First-principles data

Task: estimate the LC-ωPBE result for ZrMgN$_{2}$ (space group R-3m) (under biaxial strain of -2% in the (0001) plane).
Answer: calculated E$_{g}$^dir 8.073 eV

Task: estimate the TPSS result for B2 RuTi.
Answer: volume per atom 14.4 A^3/atom
Experiment gives RuTi (Pm-3m) a volume of 14.47 Å³/atom (diffraction).

Q: What does revTPSS give for AuZrBeLi (space group F-43m)?
A: The E$_{f}$ is -0.23 eV/atom.

Q: What does PET-OMAD-S (machine-learned potential) give for W$_{3}$PN$_{2}$ (space group R32)?
A: The Hill shear modulus is 71.51 GPa, the aggregate Young's modulus Y (VRH) is 198.0 GPa, the ω$_{max}$(Γ) of the simulation cell is 521.8 cm⁻¹, the ν$_{H}$ is 0.385, the longitudinal wave velocity of the polycrystalline aggregate is 5.140 km/s and the shear sound speed (polycrystalline) is 2.225 km/s.

Task: estimate the DFT-r2SCAN result for CuAgIn2Se2Te2 (space group P1) (remark: without LO-TO splitting).
Answer: top zone-centre optical mode 200 cm⁻¹

Task: estimate the r²SCAN+D4 result for Ca$_{4}$SbTe$_{2}$Cl (space group I4/mmm) (remark: doubtful).
Answer: average electron effective mass 0.39 m0

Q: What does DFT-r2SCAN give for LaPd4Pt (space group Cmmm)?
A: The E$_{f}$ is -0.67 eV/atom.

Q: What does PET-OMat-S (machine-learned potential) give for Ag$_{5}$Ba (space group F-43m)?
A: The wavenumber of the lowest-lying optical phonon at the Brillouin zone centre (negative if imaginary) is 41.06 cm⁻¹.

Q: What does N12 give for Al$_{4}$PtRu$_{3}$ (space group Pmmm)?
A: The DOS near E$_{F}$ (about ±0.2 eV) is 0.536 states/eV per atom.

Task: estimate the DFT-r2SCAN result for CuCd$_{5}$ (space group P4/mmm) (constrained to the Au$_{5}$Cu lattice) (remark: without LO-TO splitting).
Answer: top zone-centre optical mode 214 cm⁻¹

Q: What does PET-MAD-S 1.6 (machine-learned potential) give for Pb6SnSe7 (space group R-3m) (remark: without LO-TO splitting)?
A: The top zone-centre optical mode is 159 cm⁻¹.

Q: What does DFT (LDA) give for ZnMg$_{5}$O$_{6}$ (space group P-6m2) (pressure: 8 GPa)?
A: The volume per atom is 10.3 A^3/atom.

Task: estimate the PET-OMAD-S (machine-learned potential) result for NaLaSrSSe2 (space group Cmcm).
Answer: volume per atom 26.7 A^3/atom

Task: estimate the sX-LDA result for H$_{4}$SnNBr$_{3}$ (space group R3).
Answer: calculated E$_{g}$^dir 1.695 eV and orientationally averaged effective hole mass (harmonic average) 0.201 m0

Q: What does DFT-HSE06 give for Al$_{4}$In$_{3}$P$_{4}$As$_{3}$ (space group R3m) (pressure: 4 GPa)?
A: The volume per atom is 22.6 A^3/atom.

Q: What does PET-OMAD-S+D3(BJ) (machine-learned potential) give for TiCdSeO$_{6}$ (space group P312)?
A: The volume per atom is 11.3 A^3/atom.

Task: estimate the DFT-r2SCAN result for AlRu$_{3}$Ti$_{4}$ (space group P4/mmm).
Answer: DOS near E$_{F}$ (about ±0.2 eV) 0.616 states/eV per atom

Task: estimate the DFT-HSE06 result for ε-Ag3Sn (space group Pmmn) (+1.5% uniaxial strain along [010]).
Answer: wavenumber of the lowest-lying optical phonon at the Brillouin zone centre (negative if imaginary) 62.94 cm⁻¹

Task: estimate the DFT (LDA) result for NiIrSi$_{4}$ (space group R-3m).
Answer: E$_{f}$ -0.50 eV/atom

Task: estimate the PET-MAD-S 1.6 (machine-learned potential) result for HgRbF (space group P4/nmm).
Answer: Hill shear modulus 7.79 GPa, aggregate Young's modulus Y (VRH) 20.76 GPa, elastic tensor component C$_{11}$ 37.88 GPa, elastic tensor component C$_{12}$ 23.87 GPa, elastic tensor component C$_{13}$ 12.91 GPa and elastic tensor component C$_{33}$ 22.69 GPa

Task: estimate the DFT-r2SCAN result for Cd$_{4}$HgSe$_{2}$Te$_{3}$ (space group R3m) (constrained to the HgZn$_{4}$Se$_{2}$Te$_{3}$ lattice) (remark: without LO-TO splitting).
Answer: top zone-centre optical mode 224 cm⁻¹

Q: What does WC give for Sc4HfCd (space group P4/mmm)?
A: The calculated energy gap is 0.00 eV.

Q: What does DFT-PBEsol give for SrRuO3 (space group I4/mcm) (+1% biaxial strain in the (110) plane)?
A: The DOS near E$_{F}$ (about ±0.2 eV) is 0.511 states/eV per atom, the electron spin polarization in an energy window around E$_{F}$ is -17.54 %, the largest atomic spin magnetic moment is 0.983 μ_B, the elastic strain energy is 2.721 meV/atom and the average in-plane stress (tensile positive) is 3.630 GPa.
As measured, unstrained SrRuO3 (perovskite, Pnma) has an ordered moment of 1.4 μB (for Ru, neutron diffraction).

Task: estimate the DFT-HSE06 result for Pb1 S4 Si1 (space group I-4, no. 82).
Answer: calculated E$_{g}$^dir 2.257 eV and orientationally averaged effective hole mass (harmonic average) 0.826 m0

Q: What does r²SCAN+rVV10 give for GeZr$_{2}$S$_{3}$Se$_{3}$ (space group P3m1)?
A: The volume per atom is 23.1 A^3/atom.

Task: estimate the DFT-PBEsol result for Cs2SeS2 (space group Cmc21) (remark: doubtful).
Answer: mean electronic dielectric constant ε$_{∞}$ 4.820 and zero-frequency electronic refractive index (directional average) 2.195

Task: estimate the DFT-HSE06 result for orthorhombic Ba$_{2}$SiO$_{4}$.
Answer: volume per atom 16.0 A^3/atom
Measurements on it find a volume of 15.84 Å³/atom (diffraction).

Task: estimate the DFT-HSE06 result for AuPdTi (space group I4mm) (under biaxial strain of -1% in the (110) plane).
Answer: volume per atom 15.6 A^3/atom

Q: What does DFT-r2SCAN give for zinc-blende GaSb?
A: The unit-cell edge length a is 6.133 angstrom, the density is 5.513 g/cm^3, the nearest-neighbor distance averaged over all atoms is 2.656 angstrom, the min. Sb–1NN distance is 2.656 angstrom and the longest Sb bond length in the first coordination shell is 2.656 angstrom.
When GaSb (F-43m) is measured, a = 6.096 Å (zincblende, 298 K) and the density is 5610 kg/m³ (zincblende, 298 K).

Q: What does DFT-r2SCAN give for Ca$_{2}$Li$_{2}$Br$_{5}$Cl (space group P1)?
A: The mean electronic dielectric constant ε$_{∞}$ is 3.021 and the zero-frequency electronic refractive index (directional average) is 1.738.

Q: What does DFT (LDA) give for Pt$_{2}$YMg$_{2}$ (space group I4/mmm)?
A: The DOS near E$_{F}$ (about ±0.2 eV) is 0.476 states/eV per atom.

Q: What does DFT-r2SCAN give for ZrGeO$_{4}$ (space group C2/m)?
A: The wavenumber of the lowest-lying optical phonon at the Brillouin zone centre (negative if imaginary) is 85.78 cm⁻¹.